Formula  Space group  Case  Functional  Calculated band-gap energy [eV]  measured
Zn₄SnGeSi₂N₈  P1, No. 1  -  HSE06+D3(BJ)  3.25  -
ThPd  Pnma, No. 62  (001) facet, film thickness 11.6 Å  r2SCAN  0.00  -
cubic ScN  -  (001) facet, film thickness 6.8 Å  LAK  0.76  bulk ScN (Fm-3m): band gap 0.9 eV
trigonal Te  P3221  (10-11) surface, 5.3 Å film  HSE06+D3(BJ)  0.00  bulk Te (P3221): band gap 0.33 eV
GeSiO4  P21  (001) surface, 14.3 Å film  PBE  2.78  -
Cd₃Hg₂S₃Se₂  R3m, No. 160  (11-20) facet, film thickness 6.4 Å  PBE+D3(BJ)  1.32  -
Sc₃Sb₃Se₂STe₆  -  two-dimensional crystal  HSE06  1.18  -
VWCN  R3m  (11-20) surface, 4.6 Å film  PBE  0.00  -
Al₅Sb₂As₃  Cm, No. 8  -  PBE0@PBE  2.20  -
cubic CsPbCl₃  -  -  HSE06@PBE  2.50  -
NiCoB₂  P2₁/m, No. 11  -  PBEsol  0.00  -
SnHfO₃  R-3, No. 148  two-dimensional crystal, 1-layer slab  LDA  3.43  -
Ga₂AlSbAs₂  C2, No. 5  -  HSE06@PBE  1.22  -
9R-ZnS  R3m, No. 160  (11-20) facet, film thickness 3.7 Å  PBE  3.39  bulk ZnS (zincblende, F-43m): band gap 3.66 eV (300 K)
BN  P-6m2, No. 187  -  HSE06@PBE  5.63  optical gap 6.04 eV (deep-UV cryogenic micro-photoluminescence of the exciton)
Nb₂Te₃S  -  two-dimensional crystal  r2SCAN+rVV10  0.00  -
K₄CdP₂  R-3m, No. 166  -  PBEsol  0.86  -
CsKNO₈I  I-4m2, No. 119  -  PBE  0.00  -
MnFeGaBi  Pmn2₁, No. 31  (100) facet, film thickness 6.2 Å  PBEsol  0.00  -
Ru8Ge2BP  I4mm  -  optB86b-vdW  0.00  -
TiGaSb  Fdd2, No. 43  (100) facet, film thickness 5.3 Å  rev-vdW-DF2  0.00  -
ZrTiN₂  Pmmn, No. 59  (100) facet, film thickness 6.2 Å  PBE  0.00  -
HfSSe  P-3m1  sheet, 1 layer  HSE03  1.26  -
ZrTiO4  Pc  -  HSEsol  4.45  ZrTiO4 (alloy, Pbcn): band gap 3.65 eV (diffuse reflectance at room temperature)
GeTiN₂O  P2₁, No. 4  -  PBEsol  2.51  -
Al₂CTe  R3m, No. 160  (11-20) facet, film thickness 7.3 Å  HSE06  1.48  -
InP  -  (110) facet, film thickness 12.6 Å  HSE06@PBE  1.62  bulk InP (zincblende, F-43m): band gap 1.42 eV
NaBiS₂  Fdd2, No. 43  (100) facet, film thickness 8.1 Å  revTPSS  1.89  NaBiS2 (alloy, Fm-3m): band gap 1.4 eV (nanostructure, optical absorption)
galena (PbS)  Fm-3m  -  r2SCAN+rVV10  0.60  band gap 0.41 eV (cubic, 298 K)
TaNbN  P4/nmm, No. 129  (100) facet, film thickness 7.9 Å  PBE  0.00  -
WMoO₄  Cm, No. 8  -  r2SCAN+rVV10  0.90  -
Sc2O3  C2/m  (100) surface, 11.3 Å film  PBEsol  3.72  bulk Sc2O3 (Ia-3): band gap 6.0 eV (approximate)